| Crystal | Space group | System | Functional | Remark | Result | observed |
|---|---|---|---|---|---|---|
| WMo2Se2Te4 | P3m1, trigonal | -2% isotropic strain within the (0001) plane | r2SCAN+rVV10 | - | cell length a 3.382 Å; unit-cell edge length c 21.68 Å; ρ 8.075 g/cm³; average nearest-neighbor distance ⟨dNN⟩ 2.646 Å; shortest Te–neighbor distance in the first coordination shell 2.694 Å; maximum first-shell bond length around tellurium 2.695 Å | - |
| PNO | I212121, orthorhombic | -3% isotropic strain within the (010) plane | r2SCAN | - | cell length a 4.308 Å; unit cell dimension b 4.781 Å; unit-cell edge length c 6.805 Å; ρ 2.890 g/cm³; average nearest-neighbor distance ⟨dNN⟩ 1.567 Å; shortest N–neighbor distance in the first coordination shell 1.559 Å | - |
| GaAl3P3As | R3m, rhombohedral | - | r2SCAN | - | cell length a 3.905 Å; unit-cell edge length c 38.26 Å; ρ 3.141 g/cm³; average nearest-neighbor distance ⟨dNN⟩ 2.377 Å | - |
| Cu2HgGeS2Te2 | C2 | -2% biaxial strain in the (010) plane | r2SCAN | - | cell length a 12.27 Å; unit cell dimension b 5.982 Å; unit-cell edge length c 5.729 Å; ρ 6.328 g/cm³; average nearest-neighbor distance ⟨dNN⟩ 2.395 Å; shortest Te–neighbor distance in the first coordination shell 2.585 Å | - |
| In2AlGaB2N6 | P1 | at 3 GPa | r2SCAN | - | cell length a 5.205 Å; unit cell dimension b 5.285 Å; unit-cell edge length c 5.533 Å; ρ 5.460 g/cm³; average nearest-neighbor distance ⟨dNN⟩ 1.628 Å; shortest Al–neighbor distance in the first coordination shell 1.823 Å | - |
| Ba3Ti2O7 | Fmm2, orthorhombic | uniaxial strain ε = -0.75% along [010] | r2SCAN | - | cell length a 5.711 Å; unit cell dimension b 21.08 Å; unit-cell edge length c 5.731 Å; ρ 5.967 g/cm³; average nearest-neighbor distance ⟨dNN⟩ 2.119 Å; shortest Ba–neighbor distance in the first coordination shell 2.733 Å | - |
| GaBP2 | P-4m2, tetragonal | - | PBEsol | - | cell length a 3.472 Å; unit-cell edge length c 5.132 Å; ρ 3.824 g/cm³; average nearest-neighbor distance ⟨dNN⟩ 2.103 Å; shortest P–neighbor distance in the first coordination shell 2.041 Å; maximum first-shell bond length around phosphorus 2.290 Å | - |
| CdZrF6 (cadmium hexafluorozirconate) | Fm-3m, cubic | pressure: 16 GPa | r2SCAN | - | cell length a 8.061 Å; ρ 4.028 g/cm³; average nearest-neighbor distance ⟨dNN⟩ 1.967 Å; avg. NN distance at the Zr site (6 neighbors) 1.951 Å | - |
| MgAgAs-type ScAuSn | - | - | PBEsol | - | cell length a 6.414 Å; ρ 9.078 g/cm³; average nearest-neighbor distance ⟨dNN⟩ 2.777 Å; shortest Au–neighbor distance in the first coordination shell 2.777 Å; maximum first-shell bond length around gold 2.777 Å | a = 6.419 Å (X-ray diffraction) |
| CdHgZn2Te4 | Amm2, orthorhombic | - | r2SCAN | - | cell length a 4.467 Å; unit cell dimension b 8.925 Å; unit-cell edge length c 12.77 Å; ρ 6.226 g/cm³; average nearest-neighbor distance ⟨dNN⟩ 2.707 Å | - |
| Sc2O2Te | P-3m1, trigonal | - | PBEsol | - | cell length a 3.611 Å; unit-cell edge length c 6.844 Å; ρ 5.360 g/cm³; average nearest-neighbor distance ⟨dNN⟩ 2.284 Å | - |
| ZnPt2In | Pmm2, orthorhombic | - | r2SCAN | - | cell length a 2.902 Å; unit cell dimension b 4.627 Å; unit-cell edge length c 4.780 Å; ρ 14.76 g/cm³; average nearest-neighbor distance ⟨dNN⟩ 2.736 Å; shortest In–neighbor distance in the first coordination shell 2.771 Å | - |
| TaSb2 | P-1 | - | r2SCAN | - | cell length a 3.691 Å; unit cell dimension b 5.461 Å; unit-cell edge length c 7.490 Å; ρ 10.32 g/cm³; average nearest-neighbor distance ⟨dNN⟩ 2.859 Å; avg. distance from Sb to its 5 NNs 2.916 Å | - |
| Sn3As2SeS5 | P1 | +0.5% biaxial strain in the (010) plane | PBEsol | - | cell length a 6.574 Å; unit cell dimension b 6.771 Å; unit-cell edge length c 7.066 Å; ρ 4.496 g/cm³; average nearest-neighbor distance ⟨dNN⟩ 2.457 Å; shortest As–neighbor distance in the first coordination shell 2.275 Å | - |
| CdZn4S2Te3 | R3m, rhombohedral | - | HSE06 | - | cell length a 4.215 Å; unit-cell edge length c 51.50 Å; ρ 5.160 g/cm³; average nearest-neighbor distance ⟨dNN⟩ 2.493 Å; shortest S–neighbor distance in the first coordination shell 2.338 Å; maximum first-shell bond length around sulfur 2.569 Å | - |
| RuFeP4 | P2/m, monoclinic | - | HSE06 | - | cell length a 4.992 Å; unit cell dimension b 2.785 Å; unit-cell edge length c 5.757 Å; ρ 5.826 g/cm³; average nearest-neighbor distance ⟨dNN⟩ 2.247 Å; avg. distance from Ru to its 6 NNs 2.338 Å | - |
| La2InGa3Al4 | Amm2 | +1.6% uniaxial strain along [001] | r2SCAN | - | cell length a 6.143 Å; unit cell dimension b 6.130 Å; unit-cell edge length c 11.35 Å; ρ 5.512 g/cm³; average nearest-neighbor distance ⟨dNN⟩ 2.750 Å; shortest In–neighbor distance in the first coordination shell 2.696 Å | - |
| Ti4C | Pm-3m, cubic | - | r2SCAN | - | cell length a 4.223 Å; ρ 4.486 g/cm³; average nearest-neighbor distance ⟨dNN⟩ 2.286 Å; avg. distance from C to its 6 NNs 2.112 Å | - |
| Cd3ZnSe3Te | P3m1, trigonal | - | r2SCAN | - | cell length a 4.331 Å; unit-cell edge length c 14.18 Å; ρ 5.530 g/cm³; average nearest-neighbor distance ⟨dNN⟩ 2.607 Å | - |
| Fe3CoMn2 | P4/mmm, tetragonal | - | PBEsol | doubtful | cell length a 2.438 Å; unit-cell edge length c 10.44 Å; ρ 9.001 g/cm³; average nearest-neighbor distance ⟨dNN⟩ 2.437 Å; shortest Fe–neighbor distance in the first coordination shell 2.435 Å; maximum first-shell bond length around iron 2.462 Å | - |
| orthorhombic platinum silicide | - | - | r2SCAN | - | cell length a 5.618 Å; unit cell dimension b 3.611 Å; unit-cell edge length c 5.943 Å; ρ 12.29 g/cm³; average nearest-neighbor distance ⟨dNN⟩ 2.416 Å; shortest Si–neighbor distance in the first coordination shell 2.416 Å | a = 5.595, b = 3.603, c = 5.932 Å (diffraction, on the paper's own axes), density 12.394 g/cm³ (MnP type, X-ray density) |
| NiAs-type IrSn | P63/mmc, hexagonal | - | r2SCAN | - | cell length a 3.992 Å; unit-cell edge length c 5.629 Å; ρ 13.29 g/cm³; average nearest-neighbor distance ⟨dNN⟩ 2.700 Å; shortest Ir–neighbor distance in the first coordination shell 2.700 Å; maximum first-shell bond length around iridium 2.815 Å | a = 3.988, c = 5.567 Å (NiAs type, 298 K) |
| Ba2LaNbO6 | C2/m | -1% uniaxial strain along [010] | r2SCAN | - | cell length a 10.54 Å; unit cell dimension b 6.031 Å; unit-cell edge length c 6.197 Å; ρ 6.207 g/cm³; average nearest-neighbor distance ⟨dNN⟩ 2.181 Å; shortest Nb–neighbor distance in the first coordination shell 2.001 Å | - |
| Ca2AuN | R3m | - | r2SCAN | - | cell length a 3.630 Å; unit-cell edge length c 21.26 Å; ρ 5.976 g/cm³; average nearest-neighbor distance ⟨dNN⟩ 2.602 Å | - |